| crystal | space group | theory | remark | result | lab value |
|---|---|---|---|---|---|
| GaAgSc | P6̄m2, hexagonal | HISS | without LO-TO splitting | ω_max(Γ) 217 1/cm | - |
| CaBiSe3 | C2/m | GGA-PBEsol | without LO-TO splitting | ω_max(Γ) 208 1/cm | - |
| Ge | Pbam | Tersoff (force field) | - | cell volume per atom 23.9 Å^3/atom | Ge (Fd-3m): volume 22.64 Å³/atom (298 K, diffraction) |
| InGaYLa | F4̄3m, cubic | HSE12 | - | lowest optical phonon frequency at Γ (imaginary shown as negative) 120.4 1/cm | - |